Cs3La(N3)6 (P-1): calculated and measured properties

Volume. Calculations give 18.12 Å³/atom with r²SCAN. In the lab it is 19.03 Å³/atom (diffraction).